DFT results

Formula	Symmetry	Case	Method	Remark	Result	expt.
trigonal LiInTe2 (lithium indium telluride)	P-3m1	-	HSE	-	bulk modulus B 35 GPa	-
monoclinic BaCuScTe3	P21/m	-	GGA-PBEsol	-	formation energy from the elements -1.16 eV atom⁻¹	-
monoclinic AsIn6PSb4	C2	-	r²SCAN	-	crystallographic density Dx 5.497 g/cm3; average nearest-neighbor distance ⟨dNN⟩ 2.687 Å; unit cell dimension a 6.376 Å; cell parameter along the b axis 19.06 Å; c-axis length 6.373 Å; β (conventional cell) 90.02 degrees	-
orthorhombic PbO2 (lead dioxide)	Pnnm	1.5 GPa	GGA-PBEsol	doubtful: the cell may not be fully relaxed; without LO-TO splitting	maximum zone-center phonon frequency (no LO-TO splitting) 627 cm-1	PbO2 (P42/mnm) at ambient pressure: highest zone-centre phonon 653 cm⁻¹ (Raman)
orthorhombic chromium monoboride	-	shear strain of +1.2% between the [100] and [010] directions	r²SCAN	without LO-TO splitting	maximum zone-center phonon frequency (no LO-TO splitting) 835 cm-1	-
monoclinic LiSScSe	Cc	-	GGA-PBEsol	-	isotropic shear modulus μ (Hill approximation) 8.80 GPa; polycrystalline Young's modulus (Hill) 24.35 GPa; highest zone-center phonon frequency of the computed cell 347.6 cm-1; Poisson's ratio (Voigt–Reuss–Hill average) 0.384; longitudinal acoustic velocity (polycrystalline average) 4.070 km s⁻¹; polycrystalline transverse sound velocity 1.767 km s⁻¹	-
monoclinic ordered Sc0.4In0.2Ga0.4N	C2/m	-	r²SCAN	-	crystallographic density Dx 6.317 g/cm3; average nearest-neighbor distance ⟨dNN⟩ 2.155 Å; unit cell dimension a 10.29 Å; cell parameter along the b axis 3.152 Å; c-axis length 7.690 Å; β (conventional cell) 119.2 degrees	-
monoclinic ordered SnSe0.2Te0.8	C2/m	-	GGA-PBEsol	-	bulk modulus B 49 GPa	-
trigonal CsI3Na2	P-3m1	-	HSE	-	formation energy from the elements -1.54 eV atom⁻¹	-
tetragonal CaLaSe2	P4/mmm	-	DFT-LDA	without LO-TO splitting	maximum zone-center phonon frequency (no LO-TO splitting) 203 cm-1	-
WMoC2	Amm2	-	HSE	-	calculated electronic band gap 0.00 eV	WMoC2 (hexagonal, P-6m2): band gap 0 eV (a metal, no gap)
rhombohedral ordered InP0.25Sb0.75	R3m	-	r²SCAN	-	unit cell dimension a 4.523 Å; c-axis length 44.38 Å; crystallographic density Dx 5.420 g/cm3; average nearest-neighbor distance ⟨dNN⟩ 2.729 Å; min. Sb–1NN distance 2.799 Å; distance from Sb to its farthest first-shell neighbor 2.843 Å	-
tetragonal ordered CuIn0.5Al0.5Se2	I-4	-	r²SCAN	-	volume per atom 23.0 A^3/atom	-
AuPt2Zn	I-4m2	-2% biaxial strain in the (001) plane	r²SCAN	without LO-TO splitting	maximum zone-center phonon frequency (no LO-TO splitting) 175 cm-1	-
tetragonal Mo8W	I4/mmm	+3.6% (100) biaxial strain, out-of-plane dimension fixed	PET-MAD-S 1.6 (machine-learned potential)	-	lowest zone-center optical phonon frequency (negative if imaginary) 92.83 cm-1	-
orthorhombic AgO2Pd	Pmmm	-2% isotropic strain within the (001) plane	HSE	-	lowest zone-center optical phonon frequency (negative if imaginary) 120.0 cm-1	-